| compound | symmetry | system | theory | remark | result | measured |
|---|---|---|---|---|---|---|
| Au2NiSn | P4/mmm, No. 123 | - | DFT (PBEsol) | - | enthalpy of formation -0.01 eV per atom | - |
| LiAlSe2 | I-42d, No. 122 | - | MACE-MPA-0 (machine-learned potential) | - | Hill shear modulus 18.28 GPa; isotropic Young's modulus in the Voigt–Reuss–Hill (VRH) scheme 46.64 GPa; stiffness matrix element C11 48.60 GPa; stiffness matrix element C12 20.72 GPa; stiffness matrix element C13 31.38 GPa; stiffness matrix element C33 51.89 GPa | - |
| Ba4Zr3O10 | I4/mmm, No. 139 | under an applied pressure of 8 GPa | r2SCAN meta-GGA | - | me* 0.52 mₑ | - |
| Ti4PtS10 | C2/m | +1% biaxial strain in the (001) plane | r2SCAN+rVV10 | - | computed band gap 0.40 eV | - |
| Si7Ge2Sn5 | R3m, No. 160 | ε_biax = -1.6% in the (10-10) plane | r2SCAN meta-GGA | - | atomic volume 24.9 Å³ per atom | - |
| Zr2NbSb | P4/mmm, No. 123 | - | PET-OMat-S (machine-learned potential) | - | lowest optical phonon frequency at Γ (imaginary shown as negative) 120.0 cm-1 | - |
| TaRhCoPt | Pmmm | - | SevenNet-0 (machine-learned potential) | - | lowest optical phonon frequency at Γ (imaginary shown as negative) 76.65 cm-1 | - |
| α-quartz SiO2 | - | - | DD-RSH-CAM | - | computed minimum direct band gap 11.11 eV; optical transition energy (median) 18.97 eV | SiO2 (P42/mnm): optical gap = 8.75 eV (single crystal, 290 K, optical absorption threshold) |
| MnIn2AlO6 | R3, No. 146 | - | CHGNet 0.3.0 (machine-learned potential) | - | atomic volume 11.2 Å³ per atom | - |
| B6NAs5 | Pmm2 | - | TASK | - | directional harmonic mean hole mass ⟨1/mh*⟩⁻¹ 0.207 mₑ | - |
| Rb2CuBr7 | I4/mmm | - | vdW-DF-C09 | doubtful: the gap is so narrow that the bands may be inverted | me* 0.27 mₑ | - |
| W2CoAg | Pmm2, No. 25 | - | r2SCAN-L | doubtful: it includes the strain energy of another functional's geometry | enthalpy of formation 0.58 eV per atom | - |
| RbLiGeF6 | P312, No. 149 | - | PET-MAD-S 1.6 (machine-learned potential) | - | atomic volume 15.4 Å³ per atom | - |
| Ba2AgAl2O6 | C2/m, No. 12 | - | DFT (PBEsol) | - | reflectance at 589 nm 12.29 %; index of refraction n for 589 nm light 2.073; Im(ñ) at 589 nm 0.104; index of refraction n for 193 nm light 2.064; Im(ñ) at 193 nm 0.833 | - |
| NbP6O12 | R-3 | - | r2SCAN+D3(BJ) | - | atomic volume 14.4 Å³ per atom | - |
| TiWN | P4/nmm, No. 129 | - | HSE03 | - | atomic volume 11.8 Å³ per atom | - |
| GaNbO4 | P1, No. 1 | P1 ordering, 62% unlike pairs | DFT (PBEsol) | doubtful: it relaxed to a cell whose proportions differ from the given one's by over 8% | enthalpy of formation -2.38 eV per atom | - |
| In4GaN5 | I-4, No. 82 | ε_biax = -1.2% in the (001) plane | r2SCAN meta-GGA | - | E_strained − E_unstrained 2.176 meV/atom; mean in-plane stress σ∥ (positive = tensile) -2.011 GPa | - |
| Ni2CuAl | P4/mmm | - | r2SCAN meta-GGA | - | atomic volume 11.2 Å³ per atom | - |
| Ni6PdCo | P4/mmm, No. 123 | - | DFT (PBEsol) | doubtful | DOS within ~0.2 eV of EF 1.344 states/eV per atom | - |
| LaCoZn3 | Pm-3m, No. 221 | - | r2SCAN meta-GGA | - | lattice parameter a 4.588 Å; volumetric mass density 6.773 g/cm^3; average nearest-neighbour interatomic distance 2.484 Å; distance from zinc to the closest atom in its first coordination shell 2.294 Å; longest Zn–X distance (X = first-shell neighbor) 2.294 Å | - |
| SnPt3Te8 | P-3m1, No. 164 | ε_biax = +2% in the (0001) plane | r2SCAN+D3(BJ) | - | atomic volume 26.5 Å³ per atom | - |
| In3GaP2Sb2 | Pm, No. 6 | - | r2SCAN meta-GGA | - | lattice parameter a 7.489 Å; lattice parameter b 4.321 Å; unit-cell edge length c 7.564 Å; volumetric mass density 5.175 g/cm^3; average nearest-neighbour interatomic distance 2.587 Å; conventional unit-cell parameter β 109.4 ° | - |
| Hf2ZrTiO8 | I-42m, No. 121 | - | DFT (PBEsol) | - | lowest optical phonon frequency at Γ (imaginary shown as negative) 65.85 cm-1; average high-frequency dielectric constant 5.586; mean long-wavelength refractive index 2.364; birefringence (ne − no) -0.132 | - |